Computed values

monoclinic V₆CrLiO₈ [C2/m, No. 12] by HSE06 => Eg (HSE06) 2.16 eV
tetragonal SrBaI₄ [I4₁/amd, No. 141] by r2SCAN+rVV10 => net magnetization 0.00 μB per atom
hexagonal WVN₂ [P6₃/mmc, No. 194], nonmagnetic calculation by r2SCAN => G 246 GPa, modulus of elasticity 603 GPa
HfCo3 [Pm-3m] by a learned potential, on a structure that the potential relaxed and DFT didn't => mean atomic volume of the structure optimised with a machine-learned potential and not with DFT 12.86 Å³ per atom, MLFF formation energy E_form of the MLFF-optimised structure without DFT re-optimisation -0.187 eV atom⁻¹, machine-learned force field energy above the hull of competing phases (MLFF-optimised geometry, not optimised by DFT) 92 meV atom⁻¹
trigonal Be₂CaP₂ [P3̄m1, No. 164] by HSEsol => net magnetization 0.00 μB per atom
rhombohedral Cs₃Cl₂ [R3̄m, No. 166] by optB86b-vdW => formation energy -1.71 eV atom⁻¹
LiBO2 [R-3m] by HSE06 => average volume per atom 10.5 Å³ per atom [observed: LiBO2 (P21/c): volume 9.26 Å³/atom (diffraction)]
monoclinic CrMnO₄ [P2₁/c, No. 14] by r2SCAN+U => average volume per atom 9.4 Å³ per atom [observed: CrMnO4 (Cmcm): volume 12.84 Å³/atom (298 K, diffraction)]
ZnCN2 [I-42d] by r2SCANh => average volume per atom 7.6 Å³ per atom
NaTlF2 [R-3m] by HSE06 => computed lowest direct bandgap 3.68 eV
CaEuBe3O5 [P3] by the learned potential PET-OMATPES, at its own relaxed structure and not DFT's => equilibrium volume predicted by a machine-learned interatomic potential 11.85 Å³ per atom, formation energy (MLIP relaxation, no DFT) -2.959 eV atom⁻¹, E_hull (ML potential only, no DFT relaxation) 94 meV atom⁻¹
o-SiP₂ [Pnma, No. 62] by the Wannier-Mott model (on r2SCAN's masses and permittivity) => Wannier-Mott exciton binding energy 0.070 eV, Wannier-Mott exciton radius 13.3 Å
monoclinic Zn₂BaLi₂O₄ [C2/m, No. 12] by r2SCAN => net magnetization 0.00 μB per atom
berlinite AlPO₄ [P3₂21, No. 154] by PBE => net magnetization 0.00 μB per atom
orthorhombic CrSiB [Cmcm, No. 63] by PBE => ρ_calc 5.25 g cm⁻³, ΔE vs. competing phases 112 meV atom⁻¹, E_coh per atom 5.26 eV atom⁻¹, density of states at the Fermi level 0.49 per eV per atom
hexagonal AlAgO₂ [P6₃/mmc, No. 194] by r2SCAN => net magnetization 0.00 μB per atom